DFT results

Crystal	Symmetry	System	Theory	Remark	Result	expt.
Y3ScO6	Cmc21	-	PW91	-	calculated lowest direct band-gap energy E<sub>dir</sub> 3.834 eV	-
ordered W<sub>0.75</sub>Mo<sub>0.25</sub>Te<sub>2</sub>	Pm	[100] axis strained uniaxially by -1%	PBE+D3(BJ)	-	cell length a 6.216 Å; b-axis length 3.493 Å; cell parameter along the c axis 13.56 Å; mass per unit volume 9.409 g/cm3; average nearest-neighbor distance ⟨d<sub>NN</sub>⟩ 2.742 Å; smallest first-neighbour distance of tellurium 2.707 Å	-
K<sub>6</sub>CO	P-6m2	-	DFT-r2SCAN	-	near-Fermi-level density of states (DOS, window half-width ≈ 0.2 eV) 0.467 states/eV per atom	-
cubic perovskite HfSrO<sub>3</sub>	-	-	DFT-PBE	-	mass per unit volume 7.358 g/cm3; average nearest-neighbor distance ⟨d<sub>NN</sub>⟩ 2.241 Å; cell length a 4.139 Å; minimum distance from Hf to any other atom 2.069 Å	a = 4.08 Å (E2_1 (perovskite type)); HfSrO3 (orthorhombic perovskite, Pnma): density 7.6 g/cm³
Ru<sub>2</sub>WNb<sub>2</sub>Ta	P4mm	+1.5% (110) biaxial strain	DFT-PBEsol	-	volume per atom 16.1 Å³ per atom	-
K2CdZnAs2	P-6m2	-	PET-OMat-S (machine-learned potential)	-	lowest zone-center optical phonon frequency (negative if imaginary) 39.86 cm⁻¹	-
ordered Si<sub>0.5</sub>Sn<sub>0.25</sub>Ge<sub>0.25</sub>	P31m	-2% (0001) biaxial strain	DFT-PBEsol	doubtful: the gap is so narrow that the bands may be crossed or inverted	calculated lowest direct band-gap energy E<sub>dir</sub> 0.560 eV	-
SnZnO<sub>2</sub>	P2<sub>1</sub>/m	-	vdW-DF-cx	-	effective mass of electrons 0.46 m_0	-
Bi3Se4	R-3m	+1.6% uniaxial strain along [1-100], other dimensions held	PBE+D3(BJ)	-	average nearest-neighbor distance ⟨d<sub>NN</sub>⟩ 2.914 Å; smallest first-neighbour distance of selenium 2.866 Å; distance from Se to its farthest first-shell neighbor 3.163 Å	-
alpha-WO<sub>3</sub>	P4/nmm	-	DFT-r2SCAN	-	volume per atom 13.9 Å³ per atom	volume 13.83 Å³/atom (diffraction)
HfNbIr2O8	C2/m, monoclinic	-1% uniaxial deformation along [001]	SevenNet-0 (machine-learned potential)	-	volume per atom 11.8 Å³ per atom	-
In2EuAs2	P63/mmc, No. 194	-	DFT-PBEsol	-	net spin moment 1.40 Bohr magnetons per atom	saturation moment per atom 1.4 μB (hexagonal, single crystal, in a saturating field, 5 K, SQUID magnetisation)
ZnO	P4/mmm	+1.2% (001) biaxial strain	DFT (LDA)	-	volume per atom 13.5 Å³ per atom	unstrained ZnO (P63mc): volume 11.90 Å³/atom (293 K, diffraction)
WLiKCl<sub>6</sub>	F-43m	-	DFT-PBE	doubtful: it includes the strain energy of another functional's geometry	E<sub>form</sub> -1.23 eV per atom	-
ordered PtSi<sub>0.25</sub>Ge<sub>0.75</sub>	Pm	-	rSCAN	-	calculated band gap 0.00 eV	-
TiSi2N4	Pm	at 10 GPa	PET-OMat-S (machine-learned potential)	-	volume per atom 10.9 Å³ per atom	-
BaMnO3	P63mc	-0.75% biaxial strain in the (0001) plane	MACE-MPA-0 (machine-learned potential)	-	volume per atom 14.4 Å³ per atom	unstrained BaMnO3 (P63/mmc): volume 13.03 Å³/atom (diffraction)
6H-SiC	P63mc	-1.6% biaxial strain in the (0001) plane	DFT-PBE	-	volume per atom 10.2 Å³ per atom	unstrained SiC (6-layer polytype, P63mc): volume 10.36 Å³/atom (diffraction)
AlPO<sub>4</sub>	I-4	-	GLLB-SC	doubtful	directionally averaged hole effective mass (harmonic mean) 3.433 m_0	-
SnAlBa	P-6m2	-	rSCAN	doubtful: it includes the strain energy of another functional's geometry	E<sub>form</sub> -0.55 eV per atom	-
PtTaSe<sub>4</sub>	P2/m	-	r2SCAN+D3(BJ)	-	E<sub>form</sub> -0.56 eV per atom	-
GeTiCSn	Pmm2	-	DFT-PBE	-	near-Fermi-level density of states (DOS, window half-width ≈ 0.2 eV) 0.627 states/eV per atom; average Fermi velocity 3.787 10⁵ m/s	-
ordered Zr<sub>0.5</sub>Ti<sub>0.5</sub>N	R-3m	-1% (0001) biaxial strain	DFT-PBEsol	-	cell length a 3.077 Å; cell parameter along the c axis 15.29 Å; mass per unit volume 6.640 g/cm3; average nearest-neighbor distance ⟨d<sub>NN</sub>⟩ 2.160 Å; smallest first-neighbour distance of zirconium 2.243 Å; distance from Zr to its farthest first-shell neighbor 2.243 Å	-
ordered MoS<sub>1.5</sub>Te<sub>0.5</sub>	-	atomically thin sheet	DFT-PBE	doubtful	ionization potential (IP) 5.00 eV	-